crystal & space group & case & functional & remark & calculated band gap [eV] & measured \\
\hline
Ba$_3$Lu$_4$O$_9$ & R3, no. 146 & - & r²SCAN+D3(BJ) & - & 4.0 & band gap = 5.64 eV (powder, diffuse reflectance) \\
Ba$_2$LuFeO$_6$ & Fm$\bar{3}$m, no. 225 & - & GGA-PBEsol & not the ground state; doubtful: two programs disagree under PBEsol & 0.4 & - \\
MgHg3ZnTe5 & R3m & +2.4% uniaxial strain along [11-20], other dimensions held & r²SCAN & doubtful: the gap is so narrow that the bands may be crossed or inverted & 0.1 & - \\
phenacite-type germanium nitride & - & under +3.6% shear between [1$\bar{1}$00] and [11$\bar{2}$0] & CAM-B3LYP & - & 6.9 & - \\
HfIn$_5$ & Cmmm, no. 65 & - & HSE & - & 0.0 & - \\
Mg2STe & P3m1 & - & HSE & - & 2.4 & - \\
Hg$_4$SeTe$_3$ & P3m1, no. 156 & lattice fixed to that of Hg$_4$STe$_3$ & vdW-DF2 & - & 0.0 & - \\
CuZr2Sb3 & P-4m2 & - & HSE & - & 0.0 & - \\
ZrTe & Pnma & on the lattice of TiTe & GGA-PBEsol & - & 0.0 & - \\
Ta$_2$GeSi$_3$ & Amm2, no. 38 & - & r²SCAN+rVV10 & - & 0.0 & TaGe0.5Si1.5 (alloy): band gap = 0 eV (metallic, no gap) \\
Cu$_2$CdSiSeTe$_3$ & Cm, no. 8 & uniaxial [100] strain of -2% & evGW0@r²SCAN & - & 1.0 & - \\
Al$_3$AsSb$_2$ & Pmm2, no. 25 & - & AM05 & - & 0.6 & - \\